| compound | symmetry | case | measured | theory | remark | result |
|---|---|---|---|---|---|---|
| LiIrIn2 | Fm-3m | - | - | DFT-PBEsol | - | elastic constant C44 76.90 GPa; Poisson's ratio (Hill average) 0.336; longitudinal speed of sound in a polycrystal 4.078 km/s; transverse speed of sound in a polycrystal 2.026 km/s; elastic Debye temperature 264.6 K |
| HgS | P3_121 | - | band gap = 2.0 eV | DFT-PBE | - | computed band gap 0.00 eV |
| B1 CaS | - | uniaxial strain ε = -1% along [001] | - | PBEsol+D3 | - | hole mass (harmonic mean over directions) 0.454 m_e |
| B2 RuGa | Pm-3m | on the lattice of RuAl | - | DFT-PBEsol | - | mean distance to the nearest neighbour 2.577 Å; mean distance from the Ga site to its 8 nearest neighbours 2.577 Å |
| brucite MgH2O2 | P-3m1 | -1% uniaxial strain along [11-20] | unstrained MgH2O2 (P-3m1): volume = 8.20 Å³/atom (diffraction) | PET-OMat-S+D3(BJ) (machine-learned potential) | - | volume 7.9 Å³/atom |
| TiMo3 | P2/m | - | - | DFT-r2SCAN | without LO-TO splitting | highest zone-center phonon frequency 276 cm-1 |
| Co2LaB2 | I4/mmm | - | - | PET-OMat-S (machine-learned potential) | - | formation energy -0.48 eV/atom |
| PtK2Br4 | P4/mmm | biaxially strained by +1% in the (001) plane | - | DFT-PBEsol | - | computed smallest direct gap 1.437 eV |
| Al5RhMo2 | P4/mmm | - | - | DFT-r2SCAN | - | elastic constant C33 254.2 GPa; elastic constant C44 95.86 GPa; Poisson's ratio (Hill average) 0.310; longitudinal speed of sound in a polycrystal 6.581 km/s; transverse speed of sound in a polycrystal 3.455 km/s; elastic Debye temperature 468.4 K |
| NbNaO2 | P6_3/mmc | - | - | DFT-PBEsol | - | formation energy -2.36 eV/atom |
| Pt2Si | I4/mmm | - | - | revPBE | - | density of states within about 0.2 eV of the Fermi level 0.255 states/eV per atom; mean Fermi velocity 10.42 10⁵ m/s |
| sphalerite (ZnS) | - | under 3 GPa | ZnS (β, F-43m) at ambient pressure: band gap = 3.6 eV (0 K) | HSE06@PBE | - | computed band gap 3.58 eV |
| AuLaGe | P6_3mc | uniaxial strain ε = +0.8% along [0001] | unstrained AuLaGe (P63mc): volume = 23.45 Å³/atom (diffraction) | DFT-r2SCAN | - | volume 24.0 Å³/atom |
| MoTi2CN2 | I4mm | - | - | DFT-PBEsol | - | volume 9.7 Å³/atom |
| B2NP | P-4m2 | +1.5% uniaxial strain along [001] | - | B3LYP | - | computed smallest direct gap 2.305 eV |
| SnAgNi2 | Fm-3m | - | - | DFT-PBEsol | - | formation energy -0.09 eV/atom |
| delta′-NbN | - | - | volume = 10.55 Å³/atom (diffraction) | PET-MAD-S 1.6 (machine-learned potential) | - | volume 10.7 Å³/atom |
| B20 AlPt | P2_13 | - | - | DFT (LDA) | - | density of states within about 0.2 eV of the Fermi level 0.209 states/eV per atom |
| GaAs | - | uniaxial strain ε = -1% along [110] | - | DFT-PBE | - | energy relative to the unstrained cell 0.856 meV/atom; uniaxial stress, positive in tension -1.063 GPa |
| WTiC | I-4m2 | - | - | DFT-r2SCAN | - | lowest optical phonon at the zone centre (negative if imaginary) 115.7 cm⁻¹ |
| TiB2 | P6/mmm | at the lattice parameters of ZrB2 | unstrained TiB2 (P6/mmm): resistivity = 6.4 μΩ cm (single crystal, 298 K), resistivity = 6.5 μΩ cm (single crystal, along c, 293 K) | DFT-PBEsol | - | resistivity from phonons at 300 K (in the basal plane) 11.50 μΩ cm; resistivity from phonons at 300 K (along c) 14.26 μΩ cm; electron-phonon coupling constant λ 0.134; electrons' mean free path at 300 K 22.13 nm |
| Al2WNb3C2 | P3m1 | - | - | PET-MAD-S 1.6 (machine-learned potential) | - | formation energy -0.47 eV/atom |
| half-Heusler NiScSb | F-43m | - | - | DFT (LDA) | doubtful: the gap is so narrow that the bands may be inverted | hole mass (harmonic mean over directions) 0.366 m_e |
| CoMoSi4 | P4/mmm | - | - | DFT-PBEsol | - | resistivity times mean free path, ρλ (in the basal plane) 16.57 10⁻¹⁶ Ω m²; resistivity times mean free path, ρλ (along c) 30.68 10⁻¹⁶ Ω m²; Poisson's ratio (Hill average) 0.236; longitudinal speed of sound in a polycrystal 8.037 km/s; transverse speed of sound in a polycrystal 4.722 km/s; elastic Debye temperature 672.2 K |
| ordered HgSe0.5S0.5 | P-4m2 | - | - | DFT-r2SCAN | - | computed band gap 0.00 eV |
| B2 AuMg | - | - | volume = 17.31 Å³/atom (diffraction) | DFT-r2SCAN | - | volume 17.4 Å³/atom |
| ordered Ta0.5Nb0.5C | P4/mmm | - | - | DFT-PBEsol | - | lowest optical phonon at the zone centre (negative if imaginary) 180.9 cm⁻¹ |
| HfNbC2 | P4/mmm | 1 + 1 superlattice | - | DFT-r2SCAN | - | elastic Debye temperature 649.7 K |
| antifluorite K2S | - | - | - | HSE06@PBE | - | computed band gap 3.39 eV |
| HfSiC2 | P-4m2 | - | - | DFT-PBE | - | bulk modulus 167 GPa |
| InGaP2 | P3m1 | - | - | DFT-PBEsol | - | lattice constant a 3.984 Å; lattice constant c 6.591 Å; density 4.517 g/cm³; mean distance to the nearest neighbour 2.405 Å; shortest distance from Ga to its first shell of neighbours 2.357 Å; longest distance from Ga to its first shell of neighbours 2.415 Å |
| Be | P6_3/mmc | uniaxial strain ε = -2.4% along [0001] | unstrained Be (hexagonal, P63/mmc): resistivity = 3.12 μΩ cm (single crystal, in the basal plane, 273 K) | DFT-PBEsol | doubtful | resistivity from phonons at 300 K (in the basal plane) 3.060 μΩ cm |